Simulation summary

PbBeZn2Se4 (space group P3m1) by revPBE0 -> computed minimum direct band gap 2.635 eV
rhombohedral BiAlO3, +2% equibiaxial strain in (10-10), other strain components zero by r2SCAN meta-GGA -> computed minimum direct band gap 3.458 eV
ScZn3AlO6 (space group R3m), external pressure of 4.5 GPa by SCAN -> computed minimum direct band gap 2.600 eV
Cs6GaBAs4 (space group C2) by TASK -> computed minimum direct band gap 2.900 eV
C6H6N2OSe2 (space group P21), on the lattice of C6H6N2OS2 by rVV10 -> computed minimum direct band gap 1.033 eV
CsH5P2O8 (space group P-1), ε_biax = +3% in the (100) plane by GW (G0W0@r2SCAN) -> computed minimum direct band gap 8.847 eV
Pb2SnSTeSe (space group Cm) by DFT (PBEsol) (remark: doubtful: the gap is so narrow that the bands may be crossed or inverted) -> computed minimum direct band gap 0.096 eV
CS14 (space group R-3m), external pressure of 4.5 GPa by r2SCAN0 -> computed minimum direct band gap 4.116 eV
orthorhombic cadmium diphosphide, external pressure of 2 GPa by r2SCAN meta-GGA -> computed minimum direct band gap 1.999 eV [lab value: CdP2 (P43212) at ambient pressure: band gap = 2.02 eV (single crystal, 293 K)]
stannous sulfide (SnS) (space group Imm2) by r2SCAN+rVV10 (remark: doubtful: the gap is so narrow that the bands may be crossed or inverted) -> computed minimum direct band gap 1.357 eV [lab value: SnS (alpha-SnS, orthorhombic Pnma): smallest direct gap = 1.3 eV (single crystal, 300 K, spectroscopic ellipsometry)]
NaCaTiBiO6 (space group F-43m) by optB88-vdW -> computed minimum direct band gap 1.170 eV
GaAlSe3 (space group Cmc21), +2.4% biaxial strain in the (010) plane, other dimensions held by rev-vdW-DF2 -> computed minimum direct band gap 1.243 eV
MgCd5SeTe5 (space group P3m1) by SCAN0 -> computed minimum direct band gap 2.389 eV
YAlTa2O8 (space group P2) by DFT (PBEsol) -> computed minimum direct band gap 3.853 eV
KAlTe2 (space group P42/m), ε_biax = +3% in the (001) plane by mBJ -> computed minimum direct band gap 3.295 eV
BaCaAl4O8 (space group Pm), ε_biax = -1.5% in the (100) plane by DFT (PBEsol) -> computed minimum direct band gap 4.577 eV
ordered Mg0.5Cd0.5Se (space group Amm2), ε_biax = +0.5% in the (100) plane by DFT (PBEsol) -> computed minimum direct band gap 1.385 eV
Hf4SnS10 (space group C2/m) by HSE06+D3(BJ) -> computed minimum direct band gap 1.980 eV
C10H4F2O2S (space group Pnma) by r2SCANh -> computed minimum direct band gap 4.538 eV
AuC6F5 (space group Cmcm) by DD-r2SCANH -> computed minimum direct band gap 5.016 eV
In2GeF6 (space group C2/m), fixed In2TiF6 cell by HSE06 hybrid DFT -> computed minimum direct band gap 3.647 eV, median photon energy hν for optical transitions 6.141 eV
AuAgC4P4 (space group P2/c) by HSE06 hybrid DFT -> computed minimum direct band gap 1.929 eV
In2O3 (space group C2/m), at 8 GPa by AM05 -> computed minimum direct band gap 0.915 eV [lab value: In2O3 (Ia-3) at ambient pressure: band gap = 2.61 eV]
Sr2ZrSnO6 (space group P4/mmm) by WC -> computed minimum direct band gap 2.607 eV
C4HN5 (space group P21/c), +1.5% strain applied along the [100] axis by GW (G0W0@PBEsol) -> computed minimum direct band gap 6.647 eV
Sn3SiS4Se4 (space group P2/m), ε_biax = +1.5% in the (100) plane by r2SCAN+D3(BJ) -> computed minimum direct band gap 1.227 eV
Ga2SnTe (space group I-42d), -1.5% strain applied along the [100] axis by HSE06 hybrid DFT -> computed minimum direct band gap 0.622 eV
Zn2Cd2SSeTe2 (space group Amm2), -2.4% biaxial strain in the (001) plane, other dimensions held by HSE06@PBE -> computed minimum direct band gap 1.399 eV
ordered Mg0.125Hg0.875Te (space group I-42m) by HSE06 hybrid DFT -> computed minimum direct band gap 0.285 eV
Cs8SeSTe2 (space group P2/m) by r2SCAN50 -> computed minimum direct band gap 4.584 eV
C6F4I2 (space group P21/c), ε_biax = -2% in the (001) plane by DD-r2SCANH -> computed minimum direct band gap 5.632 eV
tricesium hexafluoroscandate (Cs3ScF6) (space group Fm-3m) by DD-PBE0 -> computed minimum direct band gap 11.18 eV, median photon energy hν for optical transitions 17.95 eV